Ba$_{2}$ZrSnO$_{6}$ (space group #123) (uniaxially strained by +1% along [100]) was studied in DFT (PBEsol), where its conduction-band effective mass equals 0.31 m0.
Ti$_{2}$NbVO$_{8}$ (space group #71) was studied in DFT (PBEsol), where its maximum first-shell bond length around titanium equals 1.982 Å.
WMoS4 (space group P-6m2) was studied in B3PW91, where its computed band gap equals 1.81 eV. In the lab, WMoS4 (alloy, P63/mmc) shows a band gap of 1.4 eV (photoluminescence at ambient conditions).
Within MACE-MPA-0 (machine-learned potential), PbGe$_{2}$SiO$_{8}$ (space group #5) is found to have an atomic volume of 16.8 Å³ per atom.
Within HSE06@PBE, CaAl$_{2}$ZrO$_{6}$ (space group #121) (at 5 GPa) is found to have a computed E$_{g}$^dir of 4.662 eV.
Within DFT (PBEsol), rock-salt barium selenide (space group #225) (remark: without LO-TO splitting) is found to have a highest Γ-point phonon frequency of 108 cm^-1. When BaSe (Fm-3m) is measured, the highest zone-centre phonon is 100 cm⁻¹ (infrared reflection TO mode).
Within DFT (PBE), ordered Hf$_{0.5}$Zr$_{0.5}$GeO$_{4}$ (space group #82) (-2% (001) biaxial strain) is found to have a conduction-band effective mass of 0.82 m0.
NiSi2 (space group Fm-3m) (+2.4% uniaxial strain along [001]) was studied in DFT (PBE), where its theoretical density equals 4.710 g/cm^3, its average nearest-neighbor distance equals 2.361 Å, its shortest Ni–X distance (X in the first shell) equals 2.361 Å, its maximum first-shell bond length around nickel equals 2.361 Å and its ⟨ε$_{⊥}$⟩ equals -0.964 %. Measurements on unstrained NiSi2 (Fm-3m) find a density of 4.8 g/cm³ (300 K).
Ta2Nb2ZrMoN6 (space group P-6) was studied in DFT-LDA, where its average DOS within approximately ±0.4 eV of the Fermi level equals 0.136 states/eV per atom.
ordered BaZr$_{0.5}$Ti$_{0.5}$O$_{3}$ (space group #99) was studied in rSCAN (remark: doubtful: it includes the strain energy of another functional's geometry), where its formation enthalpy equals -3.50 eV per atom.
Within GFN1-xTB (tight binding), ordered Si$_{0.5}$Ge$_{0.25}$Sn$_{0.25}$ (space group #156) ((0001)-plane biaxial strain: +3%, cell clamped out of plane) (remark: without LO-TO splitting) is found to have a highest Γ-point phonon frequency of 351 cm^-1.
Within r2SCAN meta-GGA, Cd$_{2}$PI (space group #156) (uniaxially strained by +3% along [11$\bar{2}$0]) is found to have a computed band gap of 0.32 eV.
Within DFT (PBEsol), ordered In$_{0.5}$Al$_{0.5}$N (space group #156) is found to have a Hill shear modulus of 76.02 GPa, a Young's modulus E in the Hill approximation of 197.3 GPa, an elastic stiffness coefficient c$_{11}$ of 264.0 GPa, an elastic stiffness coefficient c$_{12}$ of 109.5 GPa and an elastic stiffness coefficient c$_{13}$ of 96.16 GPa.
2H-tungsten diselenide (space group #194) was studied in GW (G₀W₀@PBE) (remark: doubtful), where its computed band gap equals 1.57 eV. In the lab, it shows a band gap of 1.3 eV (2H, time-resolved ARPES).
BaSrNiF$_{6}$ (space group #41) was studied in r2SCAN meta-GGA, where its computed k-mesh bandgap (can be wider than the actual bandgap, values under 0.1 eV given as 0) equals 1.79 eV.
Within GFN1-xTB (tight binding), Mo2SSe3 (space group P3m1) (+2% biaxial strain in the (0001) plane) (remark: doubtful: it relaxed to a cell whose proportions differ from the given one's by over 8%) is found to have a hole effective mass (harmonic mean over directions) of 1.267 m0, an energy difference ΔE with respect to the unstrained lattice of 7.429 meV/atom and a mean biaxial stress (tension positive) of 2.986 GPa.
ordered In$_{0.5}$Ga$_{0.25}$Al$_{0.25}$As (space group #25) was studied in PET-MAD-S 1.6+D3(BJ) (machine-learned potential), where its atomic volume equals 25.1 Å³ per atom.
Ca$_{2}$TiNbO$_{6}$ (space group #123) was studied in LAK, where its average DOS within approximately ±0.2 eV of the Fermi level equals 0.212 states/eV per atom.
BeZnSe$_{2}$ (space group #156) ([0001]–[11$\bar{2}$0] shear strain: +3%) was studied in PET-OMat-S+D3(BJ) (machine-learned potential), where its lowest optical phonon frequency at Γ (imaginary shown as negative) equals 69.24 cm^-1.
ordered CdS$_{0.25}$Se$_{0.25}$Te$_{0.5}$ (space group #156) was studied in mBJ, where its hole effective mass (harmonic mean over directions) equals 0.417 m0.
Within rev-vdW-DF2, LiAuTaCl$_{6}$ (space group #146) is found to have a length of lattice vector a of 6.422 Å, a lattice parameter c of 17.43 Å, a theoretical density of 4.783 g/cm^3, an average nearest-neighbor distance of 2.428 Å, a shortest Au–X distance (X in the first shell) of 2.494 Å and a maximum first-shell bond length around gold of 2.494 Å.
ordered Mg$_{0.2}$Zn$_{0.8}$S (space group #160) (+1% (0001) biaxial strain) was studied in DFT-LDA, where its computed band gap equals 2.13 eV.
Within DFT (PBE), L12 AuCu$_{3}$ (space group #221) is found to have an average DOS within approximately ±0.2 eV of the Fermi level of 0.271 states/eV per atom, a Hill shear modulus of 45.68 GPa, a Young's modulus E in the Hill approximation of 123.6 GPa, an elastic stiffness coefficient c$_{11}$ of 176.2 GPa, an elastic stiffness coefficient c$_{12}$ of 122.3 GPa and an elastic stiffness coefficient c$_{44}$ of 65.13 GPa. As measured, it has a C11 of 190.7 GPa (fcc, single crystal, ordered), a C12 of 138.3 GPa (fcc, single crystal, ordered) and a C44 of 66.3 GPa (fcc, single crystal, ordered). As measured, AuCu3 (fcc, Fm-3m) has a Young's modulus of 114.74 GPa (polycrystal).
rock-salt lanthanum arsenide was studied in DFT (PBEsol), where its length of lattice vector a equals 6.111 Å, its theoretical density equals 6.225 g/cm^3 and its average nearest-neighbor distance equals 3.055 Å. Experimentally, LaAs (Fm-3m) has a = 6.137 Å (NaCl type).